Computed values

Calculations on the scandium gallium nitride ScGaN₂ (space group P3m1) with HSEsol yield a calculated energy gap of 3.26 eV.

Calculations on the cesium rubidium manganese fluoride CsRb₂MnF₇ (space group P4/mbm) with PBE+U yield a formation energy from the elements of -2.92 eV atom⁻¹.

Calculations on AlAsGa₃Sb₃ (space group P3m1) (biaxially strained by -2% in the (101̄0) plane) with DFT (PBE) yield a unit cell dimension c of 13.91 Å, a density ρ of 5.063 g/cc, a mean distance to the closest neighbouring atom of 2.588 Å, a d_min(Sb–first shell) of 2.636 Å, a first-shell Sb bond distance (max.) of 2.666 Å and a strain perpendicular to the (101̄0) plane of 1.244 %.

Calculations on O₆Si₂Ti (space group C222) (external pressure of 4 GPa) with DFT (PBE) (remark: doubtful) yield a CBM effective mass of 2.89 m_0.

Calculations on Ge₃SiSn₄ (space group P3m1) ((0001) in-plane biaxial strain of +3%, no out-of-plane cell relaxation) with DFT (r2SCAN) yield a calculated energy gap of 0.00 eV.

Calculations on the scandium lutetium aluminum oxide ScLuAl₂O₆ (space group P2₁/c) (external pressure of 3 GPa) with PET-MAD-S 1.6 (machine-learned potential) yield a volume of 10.8 Å^3/atom.

Calculations on zinc-blende GaBi (space group F-43m) (-1% biaxial strain in the (110) plane) with PET-MAD-S 1.6 (machine-learned potential) (remark: without LO-TO splitting) yield a highest-frequency Γ mode without LO–TO splitting of 191 cm^-1.

Calculations on TiO2 (space group P42/nmc) with PBE+U yield a lowest q = 0 optical phonon frequency ν_opt (minus sign if imaginary) of -86.72 cm^-1.

With WC, we obtain for the tantalum niobium phosphide TaNbP₂ (space group R3̄m) a calculated energy gap of 0.00 eV.

Calculations on Ge3Si11 (space group Imm2) (at 1.5 GPa) with GFN1-xTB (tight binding) yield a hole effective mass (harmonic mean over directions) of 0.275 m_0.

With DFT (PBE), we obtain for Co₇PtPd₆ intermetallic (space group P4/mmm) (external pressure of 16 GPa) an average DOS within approximately ±0.4 eV of the Fermi level of 1.117 states/eV per atom, a degree of spin polarisation around E_F of -67.15 % and a highest spin moment of any atom of 1.819 Bohr magnetons.

Calculations on the barium strontium zirconium oxide BaSrZr₂O₆ (space group Amm2) ((001) in-plane biaxial strain of +2%, no out-of-plane cell relaxation) with DFT (PBEsol) yield a calculated E_g (direct) of 3.390 eV.

Calculations on Ge₂HfSi₂Ti (space group C2) with DFT (r2SCAN) yield an average DOS within approximately ±0.2 eV of the Fermi level of 0.323 states/eV per atom.

Calculations on Gd₃Ir₇Au₂ intermetallic (space group R3̄m) with PBE+U yield a magnetic moment per atom of 1.74 Bohr magnetons per atom.

Calculations on Li₂RhGa intermetallic (space group F4̄3m) (keeping the Li₂AuGa lattice) with DFT (PBE) yield a lowest q = 0 optical phonon frequency ν_opt (minus sign if imaginary) of 121.6 cm^-1.

With DFT (r2SCAN), we obtain for the barium yttrium manganese oxide Ba₂YMn₃O₇ (space group Pmmm) a highest spin moment of any atom of 4.180 Bohr magnetons.

Calculations on InSb-IV (space group Cmcm) (+0.8% uniaxial strain along [001]) with DFT (PBE) yield an average DOS within approximately ±0.4 eV of the Fermi level of 0.371 states/eV per atom.

With DFT (PBE), we obtain for the zinc nickel oxide ZnNi₃O₄ (space group R3̄m) (biaxially strained by +2% in the (0001) plane) a magnetic moment per atom of 0.00 Bohr magnetons per atom.

With PBE+D3(BJ), we obtain for MoReS2Se2 (space group Cm) a d_min(Mo–first shell) of 2.394 Å and a first-shell Mo bond distance (max.) of 2.561 Å.

Calculations on lithium metaniobate (space group C2/m) (uniaxially strained by +1% along [010]) with DFT (LDA) yield a volume of 11.8 Å^3/atom. When unstrained LiNbO3 (R3c) is measured, the volume is 10.63 Å³/atom (293 K, diffraction).

With SevenNet-l3i5 (machine-learned potential), we obtain for the tantalum niobium nitride Ta₂Nb₃N₅ (space group C2/m) a shear modulus (VRH average) of 79.17 GPa, a VRH Young's modulus of 216.8 GPa, a Poisson's ratio (Voigt–Reuss–Hill average) of 0.369, a v_L (polycrystal) of 5.973 km s⁻¹, a polycrystalline transverse sound velocity of 2.719 km s⁻¹ and an elastic-constant Debye temperature T_D of 410.1 K.

Calculations on WMoCSi (space group P3m1) with DFT (PBE) yield a C13 of 184.0 GPa, a C33 of 536.3 GPa, a C44 of 209.6 GPa, a Poisson's ratio (Voigt–Reuss–Hill average) of 0.254, a v_L (polycrystal) of 6.776 km s⁻¹ and a polycrystalline transverse sound velocity of 3.891 km s⁻¹.

Calculations on a 2D slab of SSeW (+3% in-plane biaxial strain) with DFT (PBEsol) (remark: doubtful) yield a CBM depth below vacuum of 3.80 eV.

Calculations on the sodium silver bromide NaAg₄Br₅ (space group C2/m) (biaxially strained by +2.4% in the (001) plane) with DFT (PBE) yield a volume of 25.9 Å^3/atom.